Calculated properties

DFT-PBEsol run on Mo3O (P-31c), at 1.5 GPa finished: volume = 13 Å³ per atom
MACE-MPA-0+D3(BJ) (machine-learned potential) run on GaAlAsSb (P3m1), +2% biaxial strain in the (0001) plane finished: volume = 26 Å³ per atom
DFT (LDA) run on open-framework Si (Si24) (Cmcm) finished: volume = 21 Å³ per atom [measured: Si (Fd-3m): volume = 20.02 Å³/atom (diffraction)]
PET-MAD-S 1.6 (machine-learned potential) run on BAl3N4 (P-43m) finished: volume = 9 Å³ per atom
PBE+D3(BJ) run on 4H-SiC (P63mc), initial space group P63mc, form 1 finished: volume = 10 Å³ per atom [measured: SiC (R3m): volume = 10.33 Å³/atom (diffraction)]
DFT-PBEsol run on SrKCO3F (P-6m2) finished: volume = 16 Å³ per atom [measured: volume = 16.07 Å³/atom (293 K, diffraction)]
PET-OMat-S (machine-learned potential) run on CsCl-type AuMg, under biaxial strain of -1.5% in the (111) plane finished: volume = 18 Å³ per atom [measured: unstrained AuMg (Pm-3m): volume = 17.48 Å³/atom (diffraction)]
SevenNet-l3i5 (machine-learned potential) run on In2Pb2O5 (Ima2) finished: volume = 17 Å³ per atom
MACE-MPA-0 (machine-learned potential) run on CoRh (R-3m), P = 4.5 GPa finished: volume = 13 Å³ per atom
MACE-MPA-0 (machine-learned potential) run on Pt2FeCuF12 (P-1), -0.75% uniaxial strain parallel to [100] finished: volume = 14 Å³ per atom
PET-OMat-S (machine-learned potential) run on Ta2Si (I4/mcm) finished: volume = 16 Å³ per atom
DFT-PBEsol run on Ni6WTa (P-6m2), under biaxial strain of -0.8% in the (0001) plane finished: volume = 12 Å³ per atom
DFT-PBEsol run on VHfSiGe (Cm) finished: volume = 15 Å³ per atom
PET-OMat-S (machine-learned potential) run on BiFeO3 (R3m), at 2.5 GPa finished: volume = 13 Å³ per atom [measured: BiFeO3 (R3c) at ambient pressure: volume = 12.46 Å³/atom (298 K, diffraction)]
PET-OMAD-S+D3(BJ) (machine-learned potential) run on Hg2Cd2Cl3I5 (Pmm2), under biaxial strain of +1% in the (001) plane (remark: doubtful: it relaxed to a cell whose proportions differ from the given one's by over 8%) finished: volume = 32 Å³ per atom
LDA+SOC run on AlB2-type Al2Th, +1.2% uniaxial strain parallel to [0001] finished: volume = 22 Å³ per atom [measured: unstrained Al2Th (P6/mmm): volume = 23.13 Å³/atom (diffraction)]